We ran rev-vdW-DF2 on SiCl4 [I-42m] (on the lattice of SiBr4) (remark: without LO-TO splitting) and found that its top zone-centre optical mode is 574 cm⁻¹.
When MgCd4Se5 [I-4] is calculated with r2SCAN (remark: without LO-TO splitting), the top zone-centre optical mode is 275 cm⁻¹.
We ran r2SCAN on caesium tellurate (Cs2TeO4) [I4/mmm] (remark: without LO-TO splitting) and found that its top zone-centre optical mode is 752 cm⁻¹.
When FrRb2Ag3As2 [R-3m] is calculated with r2SCAN (remark: without LO-TO splitting), the top zone-centre optical mode is 229 cm⁻¹.
When Zn2SeTe [P3m1] is calculated with PBEsol (remark: without LO-TO splitting), the top zone-centre optical mode is 225 cm⁻¹.
We ran PET-OMat-S (machine-learned potential) on antifluorite magnesium methanide (remark: without LO-TO splitting) and found that its top zone-centre optical mode is 363 cm⁻¹.
We ran PBEsol on KAuSe2 [P4/mbm] (remark: without LO-TO splitting) and found that its top zone-centre optical mode is 227 cm⁻¹. Experiment gives KAuSe2 (P4/mbm) a highest zone-centre phonon of 231 cm⁻¹ (far-infrared absorption).
We ran PET-OMAD-S (machine-learned potential) on Ta4WMoCu2 [Amm2] (remark: without LO-TO splitting) and found that its top zone-centre optical mode is 230 cm⁻¹.
We ran rVV10 on TlGaTe2 [P3m1] (remark: without LO-TO splitting) and found that its top zone-centre optical mode is 205 cm⁻¹.
We ran HSE06 on Rh5Pb3 [Cmmm] (remark: without LO-TO splitting) and found that its top zone-centre optical mode is 208 cm⁻¹.
We ran r2SCAN on AgF2H [P63/mmc] (remark: without LO-TO splitting) and found that its top zone-centre optical mode is 2018 cm⁻¹.
When CdHe2HfF6 [Fm-3m] (at the lattice parameters of CdHe2TiF6) is calculated with HSE06 (remark: without LO-TO splitting), the top zone-centre optical mode is 739 cm⁻¹.